First-principles data

WAs6O12 (R-3)
functional: DFT (r2SCAN)
volume per atom: 18.0 Å³/atom

Zn4CuBa4Cs2Ge4Si25 (I-4)
functional: DFT (r2SCAN)
volume per atom: 21.7 Å³/atom

rhombohedral GeSe, spin-paired calculation
functional: r2SCAN+rVV10
volume per atom: 22.9 Å³/atom
observed: GeSe (Pnma): volume = 22.91 Å³/atom (diffraction)

Ta5B2C4 (P63/mmc)
functional: DFT (r2SCAN)
volume per atom: 10.6 Å³/atom

Ag2Ba (P6/mmm)
functional: DFT-LDA
volume per atom: 27.0 Å³/atom
observed: Ag2Ba (Imma): volume = 27.99 Å³/atom (293 K, diffraction)

TiHf2Sc3C4 (C2/m)
functional: DFT (r2SCAN)
volume per atom: 14.9 Å³/atom

TaFe2Si (Fm-3m)
functional: DFT (r2SCAN)
volume per atom: 12.4 Å³/atom

Pr2O3 (Ia-3)
functional: DFT (r2SCAN)
volume per atom: 17.9 Å³/atom
observed: Pr2O3 (P321): volume = 15.40 Å³/atom (diffraction)

TaCu3Te4 (P-43m)
functional: DFT (r2SCAN)
volume per atom: 26.5 Å³/atom

Ag3Al5S9 (P1)
functional: DFT (r2SCAN)
volume per atom: 21.5 Å³/atom

TiLi2TeO6 (Pnn2)
functional: DFT (r2SCAN)
volume per atom: 10.4 Å³/atom

GaNb7O12 (P-1)
functional: DFT (r2SCAN)
volume per atom: 13.3 Å³/atom